## 3C-AlN
GW (G0W0 from PBE) results
computed direct band gap: 5.600 eV
experiment: AlN (F-43m): smallest direct gap = 5.93 eV (film, spectroscopic ellipsometry)

## ordered In0.5Ga0.25Al0.25As0.5P0.5 (Pmm2), +1.5% shear strain between [100] and [010]
DFT (LDA) results
computed direct band gap: 0.718 eV

## half-Heusler BiCoZr
GW (G0W0 from PBE) results
computed direct band gap: 1.766 eV

## Zn5SSe2Te2 (Imm2), -2.4% uniaxial strain along [100], other dimensions held
SCAN results
computed direct band gap: 1.356 eV

## ordered Mg0.25Cd0.5Zn0.125Hg0.125Te (Imm2), -1% biaxial strain in the (001) plane
DFT-PBE results
computed direct band gap: 0.618 eV

## rutile MnF2 (P4_2/mnm)
PBE+U results
computed direct band gap: 3.795 eV
experiment: band gap = 9.0 eV (rutile)

## rhombohedral Al4C3, +4.5% biaxial strain in the (0001) plane
DFT-PBEsol results
computed direct band gap: 1.755 eV

## BaO2 (Pnma), at 3 GPa
RPBE results
computed direct band gap: 3.808 eV